[LDA] Al4P2AsSb in Cm (remark: doubtful): mean electron effective mass = 0.34 m_e
[r2SCAN] CrSe in Fm-3m, under an applied pressure of 3 GPa: volume = 18.4 Å³/atom; vs measured: CrSe (P63/mmc) at ambient pressure: volume = 17.97 Å³/atom (diffraction)
[PBE+U] Ag2Cr3SbO8 in R-3m: net magnetic moment = 0.00 μB/atom
[LDA] AgIn2Sn in Cmmm: formation energy = 0.08 eV/atom
[EAM (force field)] Co2PdPt in P21/m: volume = 13.0 Å³/atom
[LDA] CoAg in R-3m: net magnetic moment = 0.81 μB/atom
[AM05] Na3ScF6 in Fm-3m: mean electron effective mass = 0.60 m_e
[LDA] CoAgAl in P3m1: net magnetic moment = 0.31 μB/atom
[SevenNet-l3i5 (machine-learned potential)] HfCoNi2Si4 in Pm: volume = 13.8 Å³/atom
[PBE] TiBiFe2O6 in R3: net magnetic moment = 0.01 μB/atom
[RPBE] Pb2SnSe3 in Pmmm, at 1.5 GPa: density of states within about 0.4 eV of the Fermi level = 0.381 states/eV per atom
[AM05] TlCl in Fm-3m: bulk modulus = 25 GPa; vs measured: TlCl (Pm-3m): bulk modulus = 23.6 GPa